Benchmark for SrSi (Cmcm)

Density
- calculated, LDA: 3.694 g/cm³
- calculated, GGA-PBEsol: 3.585 g/cm³
- measured: 3.39 g/cm³ (CrB type (CaSi isotype), single crystal)
- measured: 3.49 g/cm³ (X-ray)
- measured: 3.47 g/cm³ (CrB type (CaSi isotype), single crystal, X-ray density)

Formation energy
- calculated, PET-OMAD-S (machine-learned potential): -0.518 eV/atom
- calculated, LDA: -0.541 eV/atom
- calculated, RPBE: -0.539 eV/atom
- calculated, GGA-PBE: -0.468 eV/atom
- calculated, GGA-PBEsol: -0.518 eV/atom
- calculated, PET-MAD-S 1.6 (machine-learned potential): -0.561 eV/atom
- calculated, r²SCAN: -0.551 eV/atom
- measured: -103.4 kJ/mol, or -0.5358 eV/atom (formation enthalpy, powder, 298 K, Knudsen effusion mass spectrometry and weight loss)

Volume
- calculated, PBE+D3(BJ): 26.64 Å³/atom
- calculated, LDA: 26 Å³/atom
- calculated, PET-OMAD-S (machine-learned potential): 26.73 Å³/atom
- calculated, RPBE: 28.58 Å³/atom
- calculated, PET-MAD-S 1.6 (machine-learned potential): 27.75 Å³/atom
- calculated, GGA-PBEsol: 26.74 Å³/atom
- calculated, optB88-vdW: 27.38 Å³/atom
- calculated, GGA-PBE: 27.79 Å³/atom
- calculated, revTPSS: 27.45 Å³/atom
- calculated, SevenNet-0 (machine-learned potential): 27.89 Å³/atom
- calculated, MACE-MPA-0 (machine-learned potential): 27.43 Å³/atom
- calculated, r²SCAN: 27.68 Å³/atom
- measured: 27.64 Å³/atom (diffraction)